- TaW<sub>4</sub>C<sub>5</sub> in #38: r2SCAN+rVV10 calculated E<sub>g</sub> 0.00 eV
- Cs<sub>2</sub>PbHgF<sub>6</sub> in #225: hybrid DFT (HSE06) calculated direct gap E<sub>g</sub>^dir 1.58 eV
- Al2(CN2)3 in C2/m: DFT (r2SCAN) ρ 2.48 g/cm³, formation energy with respect to competing phases 96 meV atom⁻¹, cohesive energy of the solid 5.84 eV per atom
- Li<sub>3</sub>Ni<sub>4</sub>O<sub>8</sub> in #12: r2SCAN+U largest local moment 0.98 μ_B, magnetization 0.09 T, magnetic energy difference ΔE = E<sub>other</sub> − E<sub>FM</sub> (lowest-energy other order) -5.2 meV per magnetic atom
- MgV3O4 in C2/m: r2SCAN+U average volume per atom 9.9 Å³/atom
- Ba<sub>2</sub>CuTaO<sub>6</sub> in #225: DFT-PBE formation enthalpy -2.32 eV per atom
- Sb<sub>2</sub>S<sub>3</sub> in #12: r2SCAN+rVV10 average volume per atom 25.5 Å³/atom [measured: Sb2S3 (Pnma): volume = 24.38 Å³/atom (293 K, diffraction)]
- Fe<sub>7</sub>As in #139: DFT (r2SCAN) magnetic moment per atom 2.33 μB/atom
- Ni3InH in P63/mmc: DFT-PBE formation enthalpy -0.12 eV per atom
- MnF3 in P312, element: Mn: PBEsol+U+V (U and V by linear response) maximum atomic moment m<sub>max</sub> within PBEsol+U+V 4.26 μ_B
- LaAu<sub>2</sub>InSi in #107: DFT (r2SCAN) rigidity modulus 33 GPa, elastic modulus (E) 89 GPa
- K<sub>2</sub>PdP<sub>2</sub> in #63: HSE06 under pressure (with r2SCAN+rVV10's cells and pressures) HSE06 band gap volume deformation potential 1.34 eV, volume deformation potential a<sub>V</sub> of the smallest direct HSE06 gap 1.65 eV
- Ti<sub>5</sub>CSb<sub>3</sub> in #193: DFT (r2SCAN) magnetic moment per atom 0.00 μB/atom
- Ca3(BO3)2 in R-3c: DFT (r2SCAN) ρ 3.12 g/cm³, formation energy with respect to competing phases -52 meV atom⁻¹, cohesive energy of the solid 6.39 eV per atom [measured: density = 3.1 g/cm³]
- LiPF<sub>6</sub> in #146: DFT (r2SCAN) ρ 3.04 g/cm³, formation energy with respect to competing phases 11 meV atom⁻¹, cohesive energy of the solid 4.23 eV per atom [measured: LiPF6 (R-3): density = 2.84 g/cm³]
- PdF<sub>2</sub> in #205: DFT (r2SCAN) rigidity modulus 35 GPa, elastic modulus (E) 96 GPa